DFT results

compound & symmetry & case & theory & remark & result & measured \\
\hline
Ba$_{2}$BiTaO$_{6}$ & Amm2 & - & MACE-MPA-0 (machine-learned potential) & - & formation energy -2.61 eV per atom & - \\
HfSnS$_{4}$ & I4$_{1}$/a & - & DFT (PBE) & doubtful: the gap is so narrow that the bands may be inverted & harmonic mean of the directional hole effective masses 0.785 m0 & - \\
PtVSe₄ & P2/m & at a pressure of 6 GPa & SCAN & - & net spin moment 0.24 μ_B/atom & - \\
ZrWO$_{4}$F$_{2}$ & Pmmm & - & PET-OMAD-S (machine-learned potential) & without LO-TO splitting & highest phonon wavenumber at q = 0 (without LO–TO splitting) 943 1/cm & - \\
ordered Hf$_{0.25}$Zr$_{0.5}$Ti$_{0.25}$O$_{2}$ & Cm & +0.75% isotropic strain within the (010) plane & PET-OMat-S+D3(BJ) (machine-learned potential) & - & atomic volume 13.7 Å³ per atom & - \\
Ta$_{5}$WC$_{6}$ & Cmmm & - & DFT (PBE) & - & formation energy -0.52 eV per atom & - \\
tetradymite-type Sb2SeTe2 & R-3m & +2% biaxial strain in the (0001) plane, other dimensions held & PBE+D3(BJ) & without LO-TO splitting & highest phonon wavenumber at q = 0 (without LO–TO splitting) 173 1/cm & unstrained Sb2SeTe2 (rhombohedral tetradymite-type, R-3m): highest zone-centre phonon 168 cm⁻¹ (300 K, polarised micro-Raman) \\
ordered Al$_{0.5}$Ga$_{0.5}$As & P3m1 & - & RPBE & - & harmonic mean of the directional hole effective masses 0.140 m0 & - \\
GaTaC2 & P63mc & - & DFT (PBEsol) & - & formation energy 0.32 eV per atom & - \\
ZnInPS & R3m & - & DFT (PBEsol) & - & theoretical electronic band gap 0.70 eV & - \\
columbium carbide & Fm$\bar{3}$m & in the HfC lattice & PET-MAD-S 1.6 (machine-learned potential) & - & G$_{H}$ 138.7 GPa; Young's modulus (Voigt–Reuss–Hill average) 348.1 GPa; c$_{11}$ 454.2 GPa; c$_{12}$ 128.1 GPa; c$_{44}$ 124.5 GPa; Poisson's ratio from the Hill-averaged bulk and shear moduli 0.255 & unstrained NbC (Fm-3m): shear modulus 182 GPa, Young's modulus 580 GPa, Poisson's ratio 0.22 (298 K); unstrained NbC (rock salt, Fm-3m): C11 620 GPa (single crystal), C12 200 GPa (single crystal), C44 150 GPa (single crystal) \\
Ge$_{3}$Si$_{8}$C & Cm & -4.5% strain applied along the [100] axis & DFT (PBEsol) & - & electronic DOS in a window of about ±0.4 eV centered on the Fermi energy 0.101 states/eV per atom; strain energy 8.513 meV per atom; applied uniaxial stress (σ > 0 for tension) -2.996 GPa & - \\
Ga2AlInS6 & Cm & - & DFT (r2SCAN) & - & atomic volume 20.9 Å³ per atom & - \\
La2NiO4 & I4/mmm & at 2 GPa & revPBE & - & net spin moment 0.16 μ_B/atom & - \\
Zr$_{3}$Ge$_{3}$N$_{8}$ & C2 & (100) biaxial strain, ε$_{∥}$ = +1%, ε$_{⊥}$ = 0 & B3LYP & - & theoretical minimum direct band gap 3.163 eV & - \\
Ca3HfZr2O9 & Cmmm & - & DFT (PBEsol) & - & formation energy -3.23 eV per atom & - \\